Calculated properties

At the r²SCAN level, CaTiO3 (space group R-3) shows a calculated bandgap energy of 4.12 eV. When CaTiO3 (orthorhombic perovskite, Pnma) is measured, the band gap is 3.5 eV.
At the GGA-PBEsol level, trigonal NbHfC (space group P3m1) shows an average volume per atom of 14.7 A^3/atom.
According to r²SCAN, hexagonal Hf$_2$GaN (space group P6$_3$/mmc) (uniaxially strained by +1.5% along [1$\bar{1}$00]) has a softest optical mode frequency at q = 0 (negative if unstable) of 58.28 cm⁻¹.
At the MACE-MPA-0 (machine-learned potential) level, Ta3WCo2 (space group Fmm2) (+1.5% biaxial strain in the (001) plane, other dimensions held) shows a total energy per atom referenced to zero strain of 11.47 meV/atom and a mean in-plane stress (negative in compression) of 7.833 GPa.
According to GGA-PBEsol, rhombohedral MgZn$_4$SSe$_4$ (space group R3m) has a calculated direct band gap of 1.388 eV.
According to DD-PBE0, rhombohedral ScBiSbInO$_6$ (space group R3) (2 GPa) has a calculated bandgap energy of 4.46 eV.
At the GGA-PBEsol level, trigonal BaLa (space group P$\bar{3}$m1) shows a near-Fermi-level density of states (DOS, window half-width ≈ 0.2 eV) of 1.732 states/eV per atom, a G$_{VRH}$ of 7.64 GPa, an E$_{VRH}$ of 19.65 GPa, an elastic constant C$_{11}$ of 28.12 GPa, an elastic constant C$_{12}$ of 11.74 GPa and an elastic constant C$_{13}$ of 6.18 GPa.
According to optB88-vdW, hexagonal Mg$_3$Sc$_3$Cu$_2$ (space group P$\bar{6}$2m) has a heat of formation of -0.14 eV/atom.